DFT results

PBE gives monoclinic RhCu$_{2}$Al$_{6}$ intermetallic (C2/m) (under uniaxial strain of -2% in the [100] direction) a calculated energy gap of 0.00 eV. PBE gives hexagonal MoP (uniaxially strained by +1.6% along [0001], zero transverse strain) a calculated energy gap of 0.00 eV. In the lab, unstrained MoP (P-6m2) shows a band gap of 0 eV (a metal, no gap). HSE06 predicts that tetragonal titanium oxide (TiO$_{2}$) (P4$_{2}$/nmc) has a calculated energy gap of 3.97 eV. In experiments on TiO2 (phase not stated), the band gap is 3.03 eV (0 K). LDA predicts that trigonal lead tin iodide (Pb$_{2}$SnI$_{6}$) (P3m1) has a calculated energy gap of 1.83 eV. rev-vdW-DF2 predicts that cubic zirconium niobium carbide (Zr$_{3}$NbC$_{4}$) (Pm-3m) has a calculated energy gap of 0.00 eV. PBEsol predicts that AuCu4In3 (P-6m2) (at 5 GPa) has a calculated energy gap of 0.00 eV. HSEsol predicts that a two-dimensional (2D) nanosheet of magnesium aluminum hydride (MgAl$_{2}$H$_{8}$) has a calculated energy gap of 5.77 eV. HSEsol gives rhombohedral indium gallium aluminum phosphide (In$_{2}$Ga$_{2}$AlP$_{5}$) (R3m) (-3.6% equibiaxial strain in (0001)) a calculated energy gap of 1.36 eV. PBE gives rhombohedral Ga$_{8}$P$_{7}$As (R3) (+1% equibiaxial strain in (0001)) (remark: doubtful: the gap is so narrow that the bands may be crossed or inverted) a calculated energy gap of 0.12 eV. PBE gives ZrO2 (P42/nmc) (-3.6% biaxial strain in the (110) plane) a calculated energy gap of 3.78 eV. As measured, unstrained ZrO2 (tetragonal, P42/nmc) has a band gap of 5.8 eV. LDA gives V2C (Fd-3m) a calculated energy gap of 0.00 eV. Measurements on VC0.5 (alloy, orthorhombic, Pbcn) find a band gap of 0 eV (a metal, no gap). GW (G0W0 from PBE) predicts that Sc2GaAlO6 (P-6m2) (-3% biaxial strain in the (0001) plane) has a calculated energy gap of 5.59 eV. PBEsol predicts that a two-dimensional (2D) nanosheet of lead sulfide (PbS) has a calculated energy gap of 1.55 eV. HSE06 gives a two-dimensional (2D) nanosheet of TiHfS$_{2}$Se$_{2}$ (uniaxial Δa/a$_{0}$ = +1%, with a the shortest lattice vector) a calculated energy gap of 0.92 eV. PBE+D3(BJ) gives CuAlI3Br (Cm) (at 0.5 GPa) a calculated energy gap of 0.56 eV. HSE06 gives CdZn5Sb4 (P-42m) a calculated energy gap of 0.00 eV. HSE06 predicts that orthorhombic Hf$_{3}$GeO$_{8}$ (Cmmm) has a calculated energy gap of 2.85 eV. PBE0@PBE predicts that MgSO4 (Cmcm) (-2.25% uniaxial strain along [010], other dimensions held) has a calculated energy gap of 8.83 eV. PBE predicts that ScAlN2 (P3m1) (-1.5% biaxial strain in the (0001) plane) has a calculated energy gap of 3.07 eV. r2SCANh predicts that orthorhombic TiSi$_{3}$O$_{8}$ (Cmmm) (-2.4% equibiaxial strain in (100)) has a calculated energy gap of 3.46 eV. HSE06@PBE predicts that chalcopyrite LiInS2 (I-42d) has a calculated energy gap of 3.07 eV. In experiments on LiInS2 (Pna21), the band gap is 3.6 eV. PBE gives tetragonal mercury indium gallium telluride (HgInGaTe$_{4}$) (I-4) a calculated energy gap of 0.61 eV. PBEsol predicts that tetragonal hafnium titanium oxide (HfTi$_{3}$O$_{8}$) (P-4m2) has a calculated energy gap of 2.32 eV. PBE gives cubic HfO2 (Fm-3m) a calculated energy gap of 3.76 eV. In experiments on HfO2 (phase not stated), the band gap is 5.6 eV (approximate, gate dielectric). PBEsol gives monoclinic TiSiO$_{4}$ (P2) a calculated energy gap of 4.03 eV. GLLB-SC predicts that monoclinic AgLiP$_{2}$S$_{6}$ (C2) (-1.5% equibiaxial strain in (010)) has a calculated energy gap of 2.48 eV. PBE0 gives trigonal B$_{6}$PN$_{5}$ (P31m) a calculated energy gap of 5.49 eV. PBE0@PBE gives orthorhombic HgAsNI$_{2}$ (Amm2) (fixed HgPNI$_{2}$ cell) a calculated energy gap of 2.60 eV. LAK gives cubic Ni$_{2}$AgSn intermetallic (Fm-3m) a calculated energy gap of 0.00 eV. HSE06 gives trigonal scandium gallium nitride (ScGaN$_{2}$) (P3m1) a calculated energy gap of 3.11 eV. HSE06 gives rhombohedral Al$_{4}$C$_{3}$ (+3% biaxial strain in (0001), no Poisson relaxation) a calculated energy gap of 2.11 eV. As measured, unstrained Al4C3 (R-3m) has a band gap of 3.0 eV (approximate value). GW (G0W0 from PBE) predicts that tetragonal tin oxide (SnO$_{2}$) (P4$_{2}$/nmc) has a calculated energy gap of 1.93 eV. Experimentally, SnO2 (P42/mnm) has a band gap of 3.6 eV (bulk).